{"formula": "diarsenic tritelluride", "sg": "C2/m", "experiment": "volume 28.35 Å³/atom (300 K, diffraction)", "xc": "PET-OMat-S+D3(BJ) (machine-learned potential)", "cell volume per atom [A^3/atom]": 28}
{"formula": "Cs2BrCl", "sg": "P4/mmm", "xc": "MACE-MPA-0+D3(BJ) (machine-learned potential)", "cell volume per atom [A^3/atom]": 38}
{"formula": "ThCoSi3", "sg": "I4mm", "xc": "SevenNet-l3i5 (machine-learned potential)", "cell volume per atom [A^3/atom]": 17}
{"formula": "β-platinous iodide", "xc": "PET-OMAD-S (machine-learned potential)", "cell volume per atom [A^3/atom]": 31}
{"formula": "Si3C2Ge", "sg": "C222_1", "xc": "PET-OMat-S (machine-learned potential)", "cell volume per atom [A^3/atom]": 14}
{"formula": "Al3PAs2", "sg": "P3m1", "xc": "MACE-MPA-0+D3(BJ) (machine-learned potential)", "cell volume per atom [A^3/atom]": 22}
{"formula": "mercury thioindate", "sg": "Fd-3m", "experiment": "volume 22.57 Å³/atom (diffraction)", "xc": "PET-OMAD-S (machine-learned potential)", "cell volume per atom [A^3/atom]": 23}
{"formula": "HgNiRb3KO4", "sg": "Amm2", "xc": "SevenNet-l3i5 (machine-learned potential)", "cell volume per atom [A^3/atom]": 24}
{"formula": "GaSc2N3", "sg": "P-3m1", "xc": "PET-OMat-S+D3(BJ) (machine-learned potential)", "cell volume per atom [A^3/atom]": 11}
{"formula": "CrNbN2", "sg": "P3m1", "xc": "PBEsol", "cell volume per atom [A^3/atom]": 11}
{"formula": "PdPtGe2", "sg": "Pmn2_1", "xc": "PBE", "cell volume per atom [A^3/atom]": 17}
{"formula": "SiGe3O8", "sg": "C2", "xc": "MACE-MPA-0 (machine-learned potential)", "cell volume per atom [A^3/atom]": 16}
{"formula": "HfSnSi2O8", "sg": "Imm2", "xc": "PBE", "cell volume per atom [A^3/atom]": 10}
{"formula": "1T-SnSe2", "sg": "P-3m1", "experiment": "volume 25.74 Å³/atom (diffraction)", "xc": "PBE+D3(BJ)", "cell volume per atom [A^3/atom]": 25}
{"formula": "CaAg", "sg": "Cmcm", "experiment": "volume 27.22 Å³/atom (diffraction)", "xc": "PBE", "cell volume per atom [A^3/atom]": 27}
{"formula": "CdO", "sg": "Fm-3m", "experiment": "volume 12.95 Å³/atom (diffraction)", "xc": "PBEsol", "cell volume per atom [A^3/atom]": 13}
{"formula": "L12 ZnPt3", "experiment": "volume 14.75 Å³/atom (diffraction)", "xc": "LDA", "cell volume per atom [A^3/atom]": 14}
{"formula": "elemental iron", "sg": "Fm-3m", "experiment": "Fe (Im-3m): volume 11.78 Å³/atom (298 K, diffraction)", "xc": "PBEsol", "remark": "doubtful", "cell volume per atom [A^3/atom]": 10}
{"formula": "InAlNSb", "sg": "P3m1", "xc": "PBEsol", "cell volume per atom [A^3/atom]": 21}
{"formula": "Al4PAs3", "sg": "Amm2", "xc": "GFN1-xTB (tight binding)", "cell volume per atom [A^3/atom]": 22}
{"formula": "HfZrSi2", "sg": "P21/m", "xc": "PBE", "cell volume per atom [A^3/atom]": 17}
{"formula": "CdHg2Zn2Te5", "sg": "Imm2", "xc": "Stillinger-Weber (force field)", "cell volume per atom [A^3/atom]": 32}
{"formula": "iron diantimonide", "sg": "Pnnm", "experiment": "volume 20.32 Å³/atom (diffraction)", "xc": "PET-OMat-S (machine-learned potential)", "cell volume per atom [A^3/atom]": 20}
{"formula": "LuNaO2", "sg": "I4_1/amd", "xc": "PBE", "cell volume per atom [A^3/atom]": 13}
{"formula": "antiferrodistortive europium(II) titanate", "experiment": "EuTiO3 (Pm-3m): volume 11.91 Å³/atom (diffraction)", "xc": "r2SCAN", "cell volume per atom [A^3/atom]": 12}
{"formula": "NiCo4Y", "sg": "Cmmm", "xc": "MACE-MPA-0 (machine-learned potential)", "cell volume per atom [A^3/atom]": 14}
{"formula": "hcp scandium", "experiment": "volume 24.81 Å³/atom (diffraction)", "xc": "LDA", "cell volume per atom [A^3/atom]": 22}
{"formula": "RuNiCu3", "sg": "I4mm", "xc": "MACE-MPA-0 (machine-learned potential)", "cell volume per atom [A^3/atom]": 12}
{"formula": "FeSbS", "sg": "P21/c", "experiment": "volume 16.59 Å³/atom (diffraction)", "xc": "PBEsol", "cell volume per atom [A^3/atom]": 16}
{"formula": "Cd2HgZn5S8", "sg": "Pm", "xc": "LDA", "cell volume per atom [A^3/atom]": 21}
{"formula": "GaNbS2Se2", "sg": "Pm", "xc": "SevenNet-l3i5+D3(BJ) (machine-learned potential)", "cell volume per atom [A^3/atom]": 20}
{"formula": "TiGe", "sg": "P6_3/mmc", "xc": "PBE", "cell volume per atom [A^3/atom]": 22}